DFT results

Q: What does WC give for orthorhombic PtCu3Al [Imm2] ([001]–[100] shear strain: +3.38%)?
A: The theoretical band gap is 0.00 eV.

Task: estimate the r2SCAN result for Ga2Te3 [I41md].
Answer: formation energy -0.40 eV/atom
Experimentally, Ga2Te3 (α, F-43m) has a formation enthalpy of -239 kJ/mol.

Q: What does HSE06 give for rocksalt HfN (+1.2% [111] uniaxial strain)?
A: The volume is 11.6 Å³/atom.
Measurements on unstrained HfN (Fm-3m) find a volume of 11.53 Å³/atom (diffraction).

Q: What does PET-OMAD-S (machine-learned potential) give for Ta4MoTe10 [R3m] (remark: doubtful: it includes the strain energy of another functional's geometry)?
A: The formation energy is -0.33 eV/atom.